Simulation summary

At the r²SCAN+rVV10 level, Ca2Ni3CuSi2 (P3m1, no. 156) shows a density of states within about 0.4 eV of the Fermi level of 0.476 states/eV per atom.

According to DFT-r2SCAN, Ru5Rh(100) (C2/m, no. 12) (9.4 Å film) has a density of states within about 0.2 eV of the Fermi level of 1.186 states/eV per atom.

At the DFT-r2SCAN level, S replacing P (SP) (site 3 of 5) in In4Al2P5As (Cm, no. 8) (1 in 15) shows a lattice constant a of 17.90 Å, a lattice constant b of 4.090 Å, a lattice constant c of 8.195 Å, a mean distance from the doped site to its 4 nearest neighbours of 2.572 Å and a change in volume per atom of 0.080 %.

According to TM, Mn replacing Cu (MnCu) (site 1 of 3) in Co3AgCu3 (P63mc, no. 186) (5.56% Mn) (remark: doubtful: differences from other cells or methods may come from unequal k-meshes, smearings or other settings) has a net spin moment of the cell of 33.8 μB.

At the vdW-DF3-opt1 level, a 2D sheet of Ni5AlSe2 (I4/mmm, no. 139) (3 layers) shows a work function of 4.94 eV.

At the DFT-r2SCAN level, O replacing N (ON) (site 3 of 4) in In3N2P (P1, no. 1) (1 in 8) shows a lattice constant a of 3.758 Å, a lattice constant b of 6.136 Å, a lattice constant c of 9.973 Å, a mean distance from the doped site to its 4 nearest neighbours of 2.335 Å and a change in volume per atom of 1.073 %.

At the DFT-r2SCAN level, Ta3Cu2Al3(11-20) (P3m1, no. 156) (4.4 Å film) shows a density of states within about 0.2 eV of the Fermi level of 0.690 states/eV per atom.

At the DFT-PBEsol level, a neutral vacant Si site (VSi) (site 1 of 3) in La2Ir3PdSi4 (P-4m2, no. 115) (30-atom cell) shows a density of states within about 0.4 eV of the Fermi level of 0.656 states/eV per atom.

At the DFT-HSE06 level, a neutral Y-on-Ag antisite (site 1 of 3) in YAg9Bi2 (C2/m) (36-atom cell, from the pure elements) (remark: doubtful: it includes the strain energy of another functional's geometry) shows a defect formation energy of -0.96 eV.

According to DFT-r2SCAN, Cs2HgF6 (Fm-3m, no. 225) has a theoretical band gap of 0.00 eV.

At the DFT-r2SCAN level, GaPbIO6(11-20) (P312, no. 149) (10.3 Å film) shows an electron affinity of 4.98 eV.

At the DFT-r2SCAN level, neutral antisite Sc on the Pt sublattice (ScPt) (next to 2 Si) in Sc3Pt7Si4 (P-1, no. 2) (28-atom cell, from the pure elements) shows a defect formation energy of 0.73 eV.

According to DFT-PBEsol, MgCdTe2 (Pmn21) has a volume of 33.8 Å³ per atom.

According to DFT-r2SCAN, Te replacing I (TeI) (site 2 of 3) in La6Ge3I5 (P-1, no. 2) (1 in 10) has a density of states within about 0.4 eV of the Fermi level of 0.196 states/eV per atom.

At the DFT-r2SCAN level, ScAgTiS4 (Imma, no. 74) (remark: doubtful: the gap is so narrow that the bands may be crossed or inverted) shows a theoretical band gap of 0.09 eV.

At the DFT-HSE06 level, Cd3ZnSTe3(11-20) (R3m, no. 160) (11.0 Å film) shows a mean distance to the nearest neighbour of 2.631 Å, a distance between the film's outermost nuclei of 9.646 Å and a shortest distance between two atoms of 2.465 Å.

At the r²SCAN+SOC level, a neutral vacant Ta site (VTa) (site 3 of 3) in Ta6Nb5 (C2/m, no. 12) (33-atom cell, Ta-rich) (remark: doubtful: it includes the strain energy of another functional's geometry) shows a defect formation energy of 3.09 eV.

At the r²SCAN+SOC level, BaCaZnN2 (I4mm, no. 107) (remark: doubtful) shows a mean electron mass of 0.59 electron masses.

At the DFT-r2SCAN level, a (100)-cut slab of SrPt2ZnGe (about 9 Å thick (on the ordered crystal's own axes), with Ni for the outermost Pt) (remark: doubtful) shows a density of states within about 0.2 eV of the Fermi level of 0.469 states/eV per atom.

According to DFT-r2SCAN, Zr2Pt2GaBi(110) (I-42d, no. 122) (11.2 Å film) (remark: doubtful: the gap is so narrow that the bands may be crossed or inverted) has a theoretical smallest direct gap of 0.057 eV.

At the DFT-r2SCAN level, P substituting for S in CoAsS (P213) (12.5% P) shows a lattice constant a of 5.558 Å, a mean distance from the doped site to its 4 nearest neighbours of 2.275 Å and a change in volume per atom of 0.043 %.

At the DFT (LDA) level, Pb3SnSe4(110) (P4/mmm, no. 123) (12.1 Å film) (remark: doubtful: it includes the strain energy of another functional's geometry) shows a surface energy of 0.31 J/m².

According to DFT-r2SCAN, Rb2NaMnO4 (P21/m, no. 11) has a lattice constant a of 5.898 Å, a lattice constant b of 5.961 Å and a lattice constant c of 7.869 Å. Measurements on it find a = 5.908, b = 5.982, c = 7.95 Å (on the paper's own axes).

At the DFT-HSE06 level, Mg5ZnO6(110) (P-4m2, no. 115) (11.9 Å film) shows a surface energy of 1.05 J/m².